First-principles data

Task: estimate the rVV10 result for trigonal Se (P3121) (+2% biaxial strain in the (0001) plane).
Answer: frequency of the lowest Γ-point optical mode (negative values denote imaginary frequencies) 108.5 1/cm

Task: estimate the r²SCAN result for gamma-AlTi (on the lattice of TiGa).
Answer: frequency of the lowest Γ-point optical mode (negative values denote imaginary frequencies) 300.2 1/cm

Q: What does WC give for cubic Ni2CuO4 (Fd-3m, cubic)?
A: The magnetic moment per atom is 0.11 μB/atom.

Q: What does MEAM (force field) give for monoclinic Fe5Mn (P2/m, monoclinic) (+1% biaxial strain in the (010) plane)?
A: The volume is 12.0 Å^3/atom.

Task: estimate the PET-OMAD-S (machine-learned potential) result for tetragonal PtGe3Se3Te (P4/mmm, tetragonal) (+1% uniaxial strain along [110]).
Answer: volume 21.0 Å^3/atom

Task: estimate the PBE result for orthorhombic PtIrRuW (Pmm2, orthorhombic).
Answer: volume 14.9 Å^3/atom

Task: estimate the PBE+D3(BJ) result for rhombohedral As2Se3 (R-3m, rhombohedral).
Answer: ΔHf -0.13 eV atom⁻¹
Experimentally, As2Se3 (P21/c) has a formation enthalpy of -85.9 kJ/mol (at 298 K, by fluorine combustion calorimetry).

Task: estimate the Tersoff (force field) result for Ge3Si5 (Cm).
Answer: volume 22.1 Å^3/atom

Task: estimate the PET-OMat-S+D3(BJ) (machine-learned potential) result for trigonal ordered In0.5Ga0.5Se0.5S0.5 (P3m1, trigonal) (at 2 GPa).
Answer: volume 24.0 Å^3/atom

Q: What does PBE give for rhombohedral Hf2CN (R-3m, rhombohedral) (-0.5% biaxial strain in the (0001) plane)?
A: The DOS within ~0.2 eV of EF is 0.215 states/eV per atom and the average electron speed at the Fermi level is 9.218 10⁵ m/s.

Q: What does PBEsol give for Ba3P6N8O6 (P-3) (+1.5% shear strain between [1-100] and [11-20])?
A: The average nearest-neighbour interatomic distance is 1.730 Å, the minimum distance from P to its nearest neighbors is 1.537 Å and the d_max from P to its first coordination shell is 1.735 Å.

Q: What does rev-vdW-DF2 give for trigonal NbTa2ZrN4 (P3m1, trigonal)?
A: The DOS within ~0.2 eV of EF is 0.428 states/eV per atom.

Task: estimate the PBE+D3(BJ) result for trigonal ordered In0.75Ga0.25Te0.25Se0.75 (P3m1, trigonal) (-1% uniaxial strain along [11-20]).
Answer: volume 29.2 Å^3/atom

Task: estimate the HSE06@PBE result for LiAgTaNbO6 (R3) (+2% uniaxial strain along [1-100]).
Answer: calculated band gap 3.99 eV

Q: What does PBEsol give for trigonal InBSb2 (P3m1, trigonal) (remark: without LO-TO splitting)?
A: The highest phonon wavenumber at q = 0 (without LO–TO splitting) is 506 1/cm.

Q: What does PET-OMat-S (machine-learned potential) give for monoclinic Ge2BiSb3Te8 (Cm, monoclinic)?
A: The ΔHf is 0.01 eV atom⁻¹.